formula & symmetry & case & measured & method & remark & result \\
\hline
1T-ZrTe2 & P-3m1, trigonal & - & - & DFT (LDA) & - & bulk modulus B 35 GPa \\
FeCl2 & C2/m, monoclinic & - & - & PBE+D2 & not the ground state & calculated electronic band gap 0.00 eV \\
ZrSi3O8 & C222 & - & - & DFT-PBE & - & calculated minimum direct energy gap 4.627 eV \\
Ta3Nb3Ge2 & R32, rhombohedral & - & - & PET-OMAD-S (machine-learned potential) & - & C44 83.54 GPa \\
SnSiO4 & F-43m & - & - & DFT-r2SCAN & - & electron band mass 0.51 m0 \\
rutile GeO2 & - & (001) in-plane biaxial strain of +0.5% & unstrained GeO2 (P42/mnm): electronic permittivity 4.1 (in the basal plane); unstrained GeO2 (crystalline, 6-coordinated Ge, P42/mnm): refractive index 2.016 (at 589 nm, mean over crystal directions if anisotropic) & PBE+D3(BJ)-ATM & - & lowest zone-center optical phonon frequency (negative if imaginary) 147.9 cm⁻¹; mean high-frequency relative permittivity 4.542; mean long-wavelength refractive index 2.131 \\
CdZn5SeTe5 & P3m1, trigonal & (11-20) in-plane biaxial strain of +1.6% & - & DFT-PBEsol & - & a 4.312 Å; unit cell dimension c 21.54 Å; density ρ 5.617 g/cc; nearest-neighbor distance averaged over all atoms 2.613 Å; shortest Cd–neighbor distance in the first coordination shell 2.759 Å; longest Cd–neighbour distance in the first coordination sphere 2.814 Å \\
ThGe2 & I4_1/amd, tetragonal & biaxially strained by -2.25% in the (001) plane, cell otherwise fixed & - & revTPSS & - & calculated electronic band gap 0.00 eV \\